Simulation summary

[r2SCAN] La2Cd2Ge (Cmcm, no. 63), under uniaxial strain of +1.5% in the [100] direction: atomic volume = 28.6 Å^3/atom
[BEEF-vdW] V7Ag (Im-3m): atomic volume = 14.0 Å^3/atom
[PET-OMAD-S+D3(BJ) (machine-learned potential)] ordered AlSe0.5S0.5 (P-6m2, no. 187): atomic volume = 21.9 Å^3/atom
[PET-OMAD-S (machine-learned potential)] ordered Hf0.125Zr0.875 (Immm, no. 71), -1.2% equibiaxial strain in (100): atomic volume = 21.8 Å^3/atom
[LDA] ordered Mg0.5Cd0.5Ag (P4/mmm, no. 123): atomic volume = 17.1 Å^3/atom; vs measured: Mg0.5Cd0.5Ag (Fm-3m): volume 18.29 Å³/atom (diffraction)
[PBEsol] Li8WSe3O16 (P2): atomic volume = 10.0 Å^3/atom
[r2SCAN] Ni3SbI3 (Pm, no. 6): atomic volume = 25.5 Å^3/atom
[PET-MAD-S 1.6 (machine-learned potential)] TlAlPAs (I41md, no. 109): atomic volume = 20.7 Å^3/atom
[PBEsol] Pb2SnSTe2 (I4/mmm, no. 139), at 3 GPa: atomic volume = 28.8 Å^3/atom
[PBEsol] Pd3Sn (P63/mmc, no. 194): atomic volume = 15.7 Å^3/atom; vs measured: Pd3Sn (Pm-3m): volume 15.61 Å³/atom (diffraction)
[rSCAN] LiF2H (R-3m), +1.5% biaxial strain in the (11-20) plane: atomic volume = 8.3 Å^3/atom
[optPBE-vdW] Ni2AuCuIn8 (P422, no. 89): atomic volume = 20.8 Å^3/atom